DFT results

crystal, space group, case, theory, mean atomic volume [Å³/atom], experiment
cadmium hafnate, "R32, no. 155", -, DFT (PBE), 14, -
NiCdZn2O4 (nickel cadmium zinc oxide), "Amm2, no. 38", -, DFT (PBE), 14, -
Ta3W2Cr3N4 (tantalum tungsten chromium nitride), "P4mm, no. 99", P = 2 GPa, DFT (PBE), 11, -
scandium oxide, "R-3c, no. 167", P = 6 GPa, DFT (PBE), 11, "Sc2O3 (Ia-3) at ambient pressure: volume 11.89 Å³/atom (296 K, diffraction)"